Calculations on RbCoCl3 (P63/mmc) with r2SCAN+U+rVV10 yield a volume of 24.8 Å³ per atom.

Calculations on Mn2NbN2H (P63/mmc) with PBE yield a volume of 8.8 Å³ per atom.

With PBE, we obtain for ZrTa2S6 (P-31m) a volume of 23.1 Å³ per atom.

With r2SCAN+rVV10, we obtain for In2AlAs3 (I-4m2) a volume of 26.2 Å³ per atom.

With PBE, we obtain for Sr3Cr2O8 (R-3m) a volume of 14.3 Å³ per atom. Experimentally, it has a volume of 13.89 Å³/atom (diffraction).

With r2SCAN, we obtain for RbAcCdTe3 (Cmcm) a volume of 40.8 Å³ per atom.

With r2SCAN, we obtain for AgF3 (P6122) a volume of 14.1 Å³ per atom.

With r2SCAN+rVV10, we obtain for Cu2Mn3Te4 (I-42m) a volume of 25.6 Å³ per atom.